KNaBaSn [No. 216] | PBEsol | softest optical mode frequency at q = 0 (negative if unstable): 82.33 cm-1 | orientation-averaged phonon thermal conductivity at room temperature: 0.920 W/m-K | lattice thermal conductivity (κ_xx + κ_yy + κ_zz)/3 at room temperature with one isotope per element: 0.923 W/m-K
BaMoBiO6 [P312] | r2SCAN | softest optical mode frequency at q = 0 (negative if unstable): 44.30 cm-1
Nb₃Rh [No. 223], uniaxial [110] strain of +0.5% | PET-OMat-S (machine-learned potential) | softest optical mode frequency at q = 0 (negative if unstable): 116.5 cm-1
beta-tungsten, under biaxial strain of +0.75% in the (001) plane | GFN1-xTB (tight binding) | softest optical mode frequency at q = 0 (negative if unstable): 38.81 cm-1
Cu3Sc3SeS5 [P31m] | r2SCAN | softest optical mode frequency at q = 0 (negative if unstable): 38.67 cm-1
Zn₃SnSeTe₃ [No. 123] | r2SCAN | softest optical mode frequency at q = 0 (negative if unstable): -113.7 cm-1
Co₂RhAl₃ [No. 65] | PBEsol | softest optical mode frequency at q = 0 (negative if unstable): 148.3 cm-1
Rh₃Zn₂Sb [No. 164] | SevenNet-l3i5 (machine-learned potential) | softest optical mode frequency at q = 0 (negative if unstable): 74.52 cm-1
MgZn3Te4 [R3m] | MACE-MPA-0+D3(BJ) (machine-learned potential) | softest optical mode frequency at q = 0 (negative if unstable): 29.27 cm-1
LuCuOTe [No. 129] | SevenNet-0 (machine-learned potential) | softest optical mode frequency at q = 0 (negative if unstable): 36.54 cm-1
defect chalcopyrite cadmium indium telluride [No. 82], 1 GPa | PBEsol | softest optical mode frequency at q = 0 (negative if unstable): 44.54 cm-1 | orientation-averaged phonon thermal conductivity at room temperature: 1.992 W/m-K | 300 K lattice thermal conductivity (LTC) transverse to the c axis: 1.963 W/m-K | lattice contribution to the c-axis thermal conductivity at room temperature: 2.048 W/m-K | lattice thermal conductivity (κ_xx + κ_yy + κ_zz)/3 at room temperature with one isotope per element: 2.013 W/m-K [measured: CdIn2Te4 (I-4) at ambient pressure: thermal conductivity 1.2 W/(m K) (300 K)]
CS₁₄ [No. 166], 1.5 GPa | HSE06+D3 | softest optical mode frequency at q = 0 (negative if unstable): 31.41 cm-1
SrNi₂Si₂N [No. 139], uniaxial [100] strain of +1% | HSE06 | softest optical mode frequency at q = 0 (negative if unstable): 137.9 cm-1
CaGe₃S₄ [No. 6], under biaxial strain of +2.4% in the (010) plane | rVV10 | softest optical mode frequency at q = 0 (negative if unstable): 37.75 cm-1
Cu2CdSiSe3Te [Cm] | HSE06 | softest optical mode frequency at q = 0 (negative if unstable): 46.95 cm-1
W₂AlC [No. 194], under biaxial strain of -1.5% in the (101̄0) plane | PET-MAD-S 1.6 (machine-learned potential) | softest optical mode frequency at q = 0 (negative if unstable): 56.00 cm-1
rhombohedral barium bismuthate, shear strain of +3.38% between the [11̄00] and [0001] directions | PBEsol (remark: doubtful: the cells may differ in a second way, such as a distortion that only some of them made, so their differences needn't come from the stated change) | softest optical mode frequency at q = 0 (negative if unstable): 42.39 cm-1
NbRuIrCo [Pmmm] | PET-OMat-S (machine-learned potential) | softest optical mode frequency at q = 0 (negative if unstable): 132.9 cm-1
SrSc₂HfO₆ [No. 146] | HISS | softest optical mode frequency at q = 0 (negative if unstable): 119.7 cm-1
Ti2N2O [C2/m], on the lattice of Hf2N2O | HSE06 | softest optical mode frequency at q = 0 (negative if unstable): -200.7 cm-1
B₄PAsSb₂ [No. 25], 6 GPa | PBEsol (remark: doubtful: the smearing may have much effect on the result) | softest optical mode frequency at q = 0 (negative if unstable): 108.1 cm-1
SrAlGaB2O7 [R3], -1.5% biaxial strain in the (0001) plane | MACE-MPA-0 (machine-learned potential) | softest optical mode frequency at q = 0 (negative if unstable): 16.45 cm-1
BaZnGa [P63/mmc], on the lattice of SrZnGa | HSEsol (remark: doubtful: it relaxed to a cell whose proportions differ from the given one's by over 8%) | softest optical mode frequency at q = 0 (negative if unstable): 65.10 cm-1
LuOsSi3 [I4mm] | r2SCAN | softest optical mode frequency at q = 0 (negative if unstable): 90.10 cm-1
TiSiC₂ [No. 26] | PBEsol (remark: doubtful: it relaxed to a cell whose proportions differ from the given one's by over 8%) | softest optical mode frequency at q = 0 (negative if unstable): 126.1 cm-1
Mn₂CoAl [No. 216], under biaxial strain of -3% in the (110) plane | PBEsol (remark: doubtful) | softest optical mode frequency at q = 0 (negative if unstable): 256.0 cm-1
CdPtF₆ [No. 148] | r2SCAN | softest optical mode frequency at q = 0 (negative if unstable): 118.7 cm-1
CuAl2AsS2 [I-4m2], on the lattice of CuAl2AsSe2 | PET-OMat-S (machine-learned potential) | softest optical mode frequency at q = 0 (negative if unstable): 66.20 cm-1
Pb₂SiGe₂ [No. 8] | PET-OMat-S (machine-learned potential) | softest optical mode frequency at q = 0 (negative if unstable): 11.81 cm-1
KSnH [No. 11] | vdW-DF-C09 | softest optical mode frequency at q = 0 (negative if unstable): 73.72 cm-1
VIr₂Zn [No. 123], under biaxial strain of +2% in the (001) plane | PBEsol | softest optical mode frequency at q = 0 (negative if unstable): 88.24 cm-1
SiGe [No. 186], under biaxial strain of -0.5% in the (101̄0) plane | Tersoff (force field) | softest optical mode frequency at q = 0 (negative if unstable): 86.24 cm-1